We ran r2SCAN+rVV10 on GaB5N3P3 (P3m1) and found that its density of states within about 0.4 eV of the Fermi level is 0.092 states/eV per atom.
When WMoSe4 (P-6m2) (+3% biaxial strain in the (0001) plane, other dimensions held) is calculated with GFN1-xTB (tight binding), the calculated smallest direct gap is 1.017 eV. Measurements on unstrained WMoSe4 (alloy, P63/mmc) find a smallest direct gap of 1.56 eV (optical absorption at room temperature).
When 4H-ZnS (P63mc) is calculated with DFT-LDA, the calculated smallest direct gap is 2.003 eV. In experiments on it, the band gap is 3.85 eV (4H).
When trigonal Mn2P2Sr (P-3m1) is calculated with SevenNet-l3i5 (machine-learned potential), the volume is 18.4 Å³/atom.
We ran r2SCAN0 on trigonal C2HfSi (P3m1) and found that its calculated smallest direct gap is 2.967 eV.
When CuCrF4 (I41md) is calculated with PBE+U, the largest spin moment on one atom is 3.210 μB.
When SnBi2Sb2Te7 (P-3m1) (at 1.5 GPa) is calculated with PBE+D3(BJ), the lattice constant a is 4.309 Å, the lattice constant c is 23.30 Å, the density is 7.416 g/cm³, the mean distance to the nearest neighbour is 3.053 Å, the shortest distance from Te to its first shell of neighbours is 3.004 Å and the longest distance from Te to its first shell of neighbours is 3.220 Å.
We ran PBE+U on rhombohedral Eu4Zn15Zr (R-3m) and found that its largest spin moment on one atom is 6.760 μB.
We ran GGA-PBE on a freestanding sheet of ordered W0.5Mo0.5S2 (uniaxial Δa/a0 = -0.75%, with a the shortest lattice vector) and found that its transverse strain in the plane is 0.175 %.
When Ni3SO6 (R3) (+0.75% biaxial strain in the (0001) plane) is calculated with LDA+U (remark: not the ground state), the largest spin moment on one atom is 1.702 μB.
When monoclinic GeHfN8Si3Sn (Pm) (pressure: 1.5 GPa) is calculated with GGA-PBE, the lattice constant a is 7.965 Å, the lattice constant b is 3.108 Å, the lattice constant c is 8.022 Å, the density is 5.274 g/cm³, the mean distance to the nearest neighbour is 1.805 Å and the shortest distance from N to its first shell of neighbours is 1.692 Å.
When monoclinic AlGaO3 (+3.6% equibiaxial strain in (010)) is calculated with GGA-PBE, the lowest optical phonon at the zone centre (negative if imaginary) is 113.5 cm⁻¹.